Calculated properties

LiCoPO4 (Pnma)
functional: rev-vdW-DF2
computed band-gap energy: 0.3 eV
observed: optical gap 4.6 eV (powder, main absorption edge in diffuse reflectance)

alpha-beryllium sulfate, at 6 GPa
functional: revPBE
computed band-gap energy: 7.5 eV

europium titanate (Pm-3m)
functional: rSCAN
computed band-gap energy: 0.0 eV

β-silicon nitride, -2.4% biaxial strain in the (10-10) plane
functional: HSE06@PBE
computed band-gap energy: 5.9 eV
observed: unstrained Si3N4 (amorphous): band gap 5.0 eV (298 K)

VTa2CN2 (Pm)
functional: DFT-PBEsol
computed band-gap energy: 0.0 eV

scandium gallium oxide (ScGaO3) (P63/mmc), -1% uniaxial strain along [0001]
functional: DFT-r2SCAN
computed band-gap energy: 3.5 eV

ZnMgSSe (P3m1)
functional: PBE0@PBE
computed band-gap energy: 3.7 eV

yttrium lanthanum aluminum oxide (YLaAl2O6) (P21/c), on the lattice of YLuAl2O6
functional: DFT-r2SCAN
computed band-gap energy: 4.2 eV

GaB5N4P2 (Amm2)
functional: r2SCAN+D3(BJ)
computed band-gap energy: 0.0 eV

strontium titanium tin oxide (Sr2TiSnO6) (I4/m)
functional: DFT-r2SCAN
computed band-gap energy: 3.3 eV

MoSeTe, 2D slab, +2% biaxial strain in its plane
functional: HSE06@PBE
computed band-gap energy: 1.7 eV

Ga2SeS, 2D slab, +4% biaxial strain in its plane
functional: DFT-PBEsol
computed band-gap energy: 1.2 eV

WSSe (P-6m2)
functional: HSE06@PBE
computed band-gap energy: 1.3 eV
observed: WSSe (P3m1): optical gap 1.9 eV (film, 1 layer, 0 K, photoluminescence)

tin dioxide (C2221)
functional: revPBE
computed band-gap energy: 1.9 eV
observed: SnO2 (rutile, P42/mnm): band gap 3.8 eV (powder, UV-vis-NIR diffuse reflectance)

LaSc2S4Br (P4/mmm), +4.5% shear strain between [001] and [100]
functional: DFT-HSE06
computed band-gap energy: 1.5 eV

tungsten mononitride (P63/mmc), +2.25% uniaxial strain along [1-100]
functional: optB88-vdW
computed band-gap energy: 0.0 eV

sodium iridium silicide (NaIrSi3) (I4mm)
functional: LAK
computed band-gap energy: 0.0 eV

zirconia (P42/nmc)
functional: HSE06@PBE
computed band-gap energy: 6.1 eV
observed: band gap 5.8 eV (tetragonal)

beta-H2CdO2, -1.6% biaxial strain in the (0001) plane
functional: HSE06@PBE
computed band-gap energy: 3.3 eV
observed: H2CdO2 (P-3m1): band gap 4.45 eV (nanostructure, 40 nm, optical absorption)

WSTe (P-3m1)
functional: DFT (LDA)
remark: doubtful: the gap is so narrow that the bands may be crossed or inverted
computed band-gap energy: 0.1 eV

alumina (R3m)
functional: HSE06@PBE
computed band-gap energy: 5.8 eV
observed: Al2O3 (hR10, R-3c): band gap 8.7 eV (ceramic, >99% purity)

intermetallic LaPd3 (Pm-3m), on the lattice of ScPd3
functional: RPBE
computed band-gap energy: 0.0 eV
observed: unstrained LaPd3 (Pm-3m): band gap 0 eV (a metal, no gap)

ZrPb2GeN4 (Cm)
functional: HSE06@PBE
computed band-gap energy: 2.5 eV

In3P2As (Imm2)
functional: PBEsol0
computed band-gap energy: 1.5 eV

MoWSSe3 (P3m1), -0.75% biaxial strain in the (0001) plane
functional: GW (G₀W₀@PBE)
computed band-gap energy: 1.2 eV

InLaOTe (R3m)
functional: DFT-PBEsol
computed band-gap energy: 0.8 eV

GaB3N3As (Cm)
functional: HSE06@PBE
computed band-gap energy: 1.2 eV

NaTlSb2Se4 (C2/m), -1% uniaxial strain along [001]
functional: HSE06@PBE
computed band-gap energy: 0.6 eV

InS (P63/mmc), at 2 GPa
functional: GW (G₀W₀@PBE)
computed band-gap energy: 1.6 eV
observed: InS (Pnnm) at ambient pressure: band gap 1.9 eV (single crystal, 300 K, optical measurements)

wurtzite zinc sulfide (P63mc), -2% biaxial strain in the (0001) plane
functional: DFT-PBEsol
computed band-gap energy: 1.9 eV
observed: unstrained ZnS (2H, P63mc): band gap 3.91 eV (2 K, gap at Gamma)

In2SeS (P-6m2)
functional: DFT (LDA)
computed band-gap energy: 0.3 eV

GaAl3Sb4 (I212121)
functional: DFT (LDA)
computed band-gap energy: 0.9 eV